Simulation summary

When ordered Sn0.5Ge0.5O2 (#13) is calculated with r²SCAN, the enthalpy of formation is -1.81 eV/atom. We ran GGA-PBEsol on the (100) surface of Ti4Ta5W4Al3 (Fm-3m) and found that its surface energy per unit area is 2.47 J m⁻². We ran r²SCAN on SnAcGe (#74) and found that its magnetic moment per atom is 0.00 μ_B/atom. When NbTaSi (#127) is calculated with r²SCAN, the volume per atom is 16.2 Å³/atom. When ZnAl2O4 spinel (Fd-3m) is calculated with DD-RSH-CAM with spin-orbit coupling, the calculated VBM–CBM gap is 7.99 eV. When Mg12Sc2YSi (#11) is calculated with r²SCAN, the volume per atom is 23.2 Å³/atom. When magnesium-site lithium (LiMg) in Hf5PdMg6Br36 (#150) is calculated with the study of a defect (r2SCAN+rVV10, against HSE06's band edges, with one trapped carrier's self-interaction removed), the formation energy of the defect with the Fermi level at mid-gap, under growth conditions that favour it is 0.86 eV. Measurements on CuAlBr4 (P-42c) find an optical gap of 4.39 eV (powder, diffuse reflectance onset). When CuAlBr4 (copper(I) tetrabromoaluminate) (#62) is calculated with r2SCAN+rVV10, the calculated VBM–CBM gap is 2.65 eV. When a W5Li2S12(012) slab (#3) is calculated with r2SCAN+rVV10 (remark: may be polar), the surface energy per unit area is 0.74 J m⁻². We ran r²SCAN on a NiCo9Fe5Si5(010) slab (#31) (remark: on (010), O next to Fe, H to Co, Fe and Ni) and found that its H2O dissociation barrier starting from the gas-phase molecule at the r2SCAN level is 0.18 eV, its DFT-r2SCAN reaction barrier for H2O dissociation from the adsorbed molecular precursor is 0.77 eV and its E_TS for H2O dissociation in r2SCAN is 0.18 eV. When InBeMgLiTe4 (#82) is calculated with HSE, the calculated direct band gap is 2.76 eV and the calculated electronic band gap E_g with SOC included is 2.23 eV. We ran derived from HSE06, and from a hydrogen-like model (on r2SCAN's band mass), and from the study of a defect (r2SCAN, against HSE06's band edges) on a hydrogen interstitial (H_{i}) in orthorhombic strontium stannate (#62) and found that its ΔE_f(H⁺) for E_F at the donor level of hydrogen is 1.98 eV.